Simulation summary

crystal, space group, system, measured, method, remark, result
CaPdAg intermetallic, Imma, -, -, SevenNet-0 (machine-learned potential), -, shear modulus (Hill average) 22.23 GPa; Young's modulus (Hill average) 60.77 GPa; Poisson's ratio (Hill average) 0.367; longitudinal speed of sound in a polycrystal 3.919 km/s; transverse speed of sound in a polycrystal 1.796 km/s; elastic Debye temperature 220.4 K
C4Cl3CoO4Pb, R3, -, -, PET-OMAD-S+D3(BJ) (machine-learned potential), -, shear modulus (Hill average) 3.34 GPa; Young's modulus (Hill average) 8.73 GPa; elastic constant C11 13.97 GPa; elastic constant C12 6.87 GPa; elastic constant C13 2.67 GPa; elastic constant C33 15.42 GPa
BaClSe, C2/m, -, -, SevenNet-l3i5 (machine-learned potential), -, shear modulus (Hill average) 7.71 GPa; Young's modulus (Hill average) 20.90 GPa; Poisson's ratio (Hill average) 0.355; longitudinal speed of sound in a polycrystal 2.854 km/s; transverse speed of sound in a polycrystal 1.354 km/s; elastic Debye temperature 141.2 K
sodium beryllium zinc phosphide NaBe2Zn2P3, R3m, R3m order with 67% unlike pairs, -, PET-OMat-S+D3(BJ) (machine-learned potential), -, shear modulus (Hill average) 36.33 GPa; Young's modulus (Hill average) 91.39 GPa; highest zone-centre vibration of the computed cell 627.0 cm⁻¹; energy relative to the R-3m order with 67% unlike pairs -26.88 meV/atom; Poisson's ratio (Hill average) 0.258; longitudinal speed of sound in a polycrystal 5.683 km/s
ordered LiGa0.5Al0.5O2, Pmn21, -, -, PET-OMat-S (machine-learned potential), -, shear modulus (Hill average) 53.14 GPa; Young's modulus (Hill average) 134.2 GPa; Poisson's ratio (Hill average) 0.263; longitudinal speed of sound in a polycrystal 6.963 km/s; transverse speed of sound in a polycrystal 3.950 km/s; elastic Debye temperature 594.5 K
Bi2CuLiO2S2, P-4m2, -, -, rev-vdW-DF2, -, shear modulus (Hill average) 39.24 GPa; Young's modulus (Hill average) 101.5 GPa; elastic constant C11 152.5 GPa; elastic constant C12 66.77 GPa; elastic constant C13 55.17 GPa
SnSe2, R-3m, on the lattice of ZrSe2, -, r²SCAN+D3(BJ), -, shear modulus (Hill average) 19.09 GPa; Young's modulus (Hill average) 48.27 GPa; elastic constant C11 119.2 GPa; elastic constant C12 30.73 GPa; elastic constant C13 12.23 GPa
Ag2ZnSiS4, I-4, -, -, DFT (r2SCAN), -, shear modulus (Hill average) 20.35 GPa; Young's modulus (Hill average) 55.56 GPa; elastic constant C11 91.51 GPa; elastic constant C12 60.57 GPa; elastic constant C13 59.36 GPa
Ta3Co2Cu, P4/mmm, -, -, MACE-MPA-0 (machine-learned potential), -, shear modulus (Hill average) 52.37 GPa; Young's modulus (Hill average) 143.3 GPa; elastic constant C11 256.1 GPa; elastic constant C12 150.6 GPa; elastic constant C13 153.4 GPa; elastic constant C33 212.5 GPa
LaFeSi3, I4mm, -, -, MACE-MPA-0 (machine-learned potential), -, shear modulus (Hill average) 66.40 GPa; Young's modulus (Hill average) 171.2 GPa; elastic constant C11 216.6 GPa; elastic constant C12 73.48 GPa; elastic constant C13 100.2 GPa; elastic constant C33 244.7 GPa
NpIn3 intermetallic, Pm-3m, -, "ordered moment = 1.5 μB (for Np, 4 K, Mössbauer spectroscopy)", DFT-PBEsol, -, shear modulus (Hill average) 46.92 GPa; Young's modulus (Hill average) 116.2 GPa; largest spin moment on one atom 3.888 μB; Poisson's ratio (Hill average) 0.238; longitudinal speed of sound in a polycrystal 3.655 km/s; transverse speed of sound in a polycrystal 2.143 km/s
Sc2Pt8P, P4/mmm, -, -, SevenNet-l3i5 (machine-learned potential), -, shear modulus (Hill average) 63.55 GPa; Young's modulus (Hill average) 171.8 GPa; elastic constant C11 267.7 GPa; elastic constant C12 158.3 GPa; elastic constant C13 148.8 GPa; elastic constant C33 288.3 GPa
ordered In0.5Al0.5Ag3, P4/mmm, -, -, SevenNet-l3i5 (machine-learned potential), -, shear modulus (Hill average) 11.54 GPa; Young's modulus (Hill average) 33.17 GPa; elastic constant C11 103.8 GPa; elastic constant C12 81.81 GPa; elastic constant C13 82.13 GPa; elastic constant C33 100.8 GPa
AgCNSe, Pnnm, -, -, MACE-MPA-0 (machine-learned potential), -, shear modulus (Hill average) 6.87 GPa; Young's modulus (Hill average) 18.76 GPa; Poisson's ratio (Hill average) 0.364; longitudinal speed of sound in a polycrystal 2.936 km/s; transverse speed of sound in a polycrystal 1.357 km/s; elastic Debye temperature 158.5 K
NiAu5In2 intermetallic, Pmm2, -, -, MACE-MPA-0 (machine-learned potential), -, shear modulus (Hill average) 17.44 GPa; Young's modulus (Hill average) 49.70 GPa; Poisson's ratio (Hill average) 0.424; longitudinal speed of sound in a polycrystal 3.007 km/s; transverse speed of sound in a polycrystal 1.090 km/s; elastic Debye temperature 140.6 K
Fe4RhPd3 intermetallic, P4/mmm, -, -, PET-OMat-S (machine-learned potential), -, shear modulus (Hill average) 70.43 GPa; Young's modulus (Hill average) 181.3 GPa; elastic constant C11 251.2 GPa; elastic constant C12 32.58 GPa; elastic constant C13 124.9 GPa; elastic constant C33 228.3 GPa
Co4Pd3, I4/mmm, -, -, PET-OMat-S (machine-learned potential), -, shear modulus (Hill average) 75.86 GPa; Young's modulus (Hill average) 198.3 GPa; elastic constant C11 295.8 GPa; elastic constant C12 83.78 GPa; elastic constant C13 137.8 GPa; elastic constant C33 232.8 GPa
MgPt2 intermetallic, Pnma, -, -, PET-OMat-S (machine-learned potential), -, shear modulus (Hill average) 63.72 GPa; Young's modulus (Hill average) 168.5 GPa; Poisson's ratio (Hill average) 0.322; longitudinal speed of sound in a polycrystal 4.079 km/s; transverse speed of sound in a polycrystal 2.090 km/s; elastic Debye temperature 278.2 K
B1 strontium monoxide, -, -, "shear modulus = 58.69 GPa (rock salt, single crystal, 298 K, Hill average from single-crystal constants, ultrasonic pulse), Young's modulus = 146.9 GPa (240 K, Hill average of single-crystal elastic constants), Poisson's ratio = 0.21 (cubic, polycrystal, 293 K), longitudinal speed of sound = 5.771 km/s (rock salt, single crystal, 298 K, Hill average from single-crystal constants, ultrasonic pulse), transverse speed of sound = 3.423 km/s (rock salt, single crystal, 298 K, Hill average from single-crystal constants, ultrasonic pulse), Debye temperature = 438.1 K (rock salt, 298 K, from elastic constants, Hill average of single-crystal elastic constants, ultrasonic pulse)", vdW-DF2, -, shear modulus (Hill average) 55.56 GPa; Young's modulus (Hill average) 136.3 GPa; Poisson's ratio (Hill average) 0.226; longitudinal speed of sound in a polycrystal 5.782 km/s; transverse speed of sound in a polycrystal 3.438 km/s; elastic Debye temperature 430.0 K
zirconium vanadium telluride ZrV2Te4, Cm, -, -, MACE-MPA-0 (machine-learned potential), -, shear modulus (Hill average) 28.70 GPa; Young's modulus (Hill average) 70.80 GPa; Poisson's ratio (Hill average) 0.234; longitudinal speed of sound in a polycrystal 3.541 km/s; transverse speed of sound in a polycrystal 2.088 km/s; elastic Debye temperature 234.5 K
In3GaN2As2, Pmm2, -, -, PET-MAD-S 1.6 (machine-learned potential), -, shear modulus (Hill average) 36.82 GPa; Young's modulus (Hill average) 97.10 GPa; Poisson's ratio (Hill average) 0.319; Vickers hardness (empirical estimate) 5.559 GPa; longitudinal speed of sound in a polycrystal 4.750 km/s; transverse speed of sound in a polycrystal 2.451 km/s
CsKPdSi2, P3m1, on the lattice of CsRbPdSi2, -, DFT (LDA), -, shear modulus (Hill average) 8.61 GPa; Young's modulus (Hill average) 22.57 GPa; elastic constant C11 18.39 GPa; elastic constant C12 8.54 GPa; elastic constant C13 3.28 GPa
ordered Hf0.5Zr0.5TiVRu, P-4m2, on the lattice of HfZrTi2Mn2Ru2, -, SevenNet-l3i5 (machine-learned potential), -, shear modulus (Hill average) 16.47 GPa; Young's modulus (Hill average) 48.04 GPa; elastic constant C11 215.0 GPa; elastic constant C12 191.8 GPa; elastic constant C13 172.7 GPa; elastic constant C33 233.4 GPa
NiCo6Ag, P4/mmm, -, -, EAM (force field), -, shear modulus (Hill average) 55.07 GPa; Young's modulus (Hill average) 148.3 GPa; elastic constant C11 201.5 GPa; elastic constant C12 137.4 GPa; elastic constant C13 145.0 GPa; elastic constant C33 195.3 GPa
Fe4CoSn4 intermetallic, I4/m, -, -, MACE-MPA-0 (machine-learned potential), -, shear modulus (Hill average) 16.43 GPa; Young's modulus (Hill average) 44.94 GPa; elastic constant C11 73.37 GPa; elastic constant C12 53.70 GPa; elastic constant C13 49.27 GPa; elastic constant C33 62.03 GPa
KNaPo, P4/nmm, -, -, DFT-PBEsol, -, shear modulus (Hill average) 9.00 GPa; Young's modulus (Hill average) 22.81 GPa; elastic constant C11 30.65 GPa; elastic constant C12 6.22 GPa; elastic constant C13 11.74 GPa
lanthanum rhodium indium silicide LaRhIn4Si2, P4/mmm, -, -, PET-MAD-S 1.6 (machine-learned potential), -, shear modulus (Hill average) 28.29 GPa; Young's modulus (Hill average) 76.21 GPa; elastic constant C11 119.2 GPa; elastic constant C12 67.68 GPa; elastic constant C13 68.02 GPa; elastic constant C33 102.5 GPa
Mg4AuCu2Al intermetallic, C2/m, -, -, PET-OMat-S (machine-learned potential), doubtful, shear modulus (Hill average) 20.83 GPa; Young's modulus (Hill average) 56.51 GPa; Poisson's ratio (Hill average) 0.356; longitudinal speed of sound in a polycrystal 4.135 km/s; transverse speed of sound in a polycrystal 1.952 km/s; elastic Debye temperature 254.2 K
YRu2NiGa4 intermetallic, R-3m, -, -, SevenNet-l3i5 (machine-learned potential), -, shear modulus (Hill average) 36.25 GPa; Young's modulus (Hill average) 98.62 GPa; elastic constant C11 205.8 GPa; elastic constant C12 125.8 GPa; elastic constant C13 88.49 GPa; elastic constant C33 117.2 GPa
manganese palladium silicide MnPd5Si, P4/mmm, -, -, MACE-MPA-0 (machine-learned potential), -, shear modulus (Hill average) 62.19 GPa; Young's modulus (Hill average) 163.9 GPa; elastic constant C11 210.3 GPa; elastic constant C12 125.5 GPa; elastic constant C13 112.2 GPa; elastic constant C33 227.8 GPa
ordered MgSi0.25Ge0.75N2, P-4, -, -, PET-OMAD-S (machine-learned potential), -, shear modulus (Hill average) 78.78 GPa; Young's modulus (Hill average) 202.4 GPa; elastic constant C11 254.2 GPa; elastic constant C12 95.57 GPa; elastic constant C13 136.3 GPa; elastic constant C33 174.5 GPa
Cu2MgGeSe4, I-4, -, -, PET-OMAD-S (machine-learned potential), -, shear modulus (Hill average) 22.83 GPa; Young's modulus (Hill average) 60.98 GPa; elastic constant C11 79.36 GPa; elastic constant C12 51.43 GPa; elastic constant C13 52.77 GPa; elastic constant C33 82.90 GPa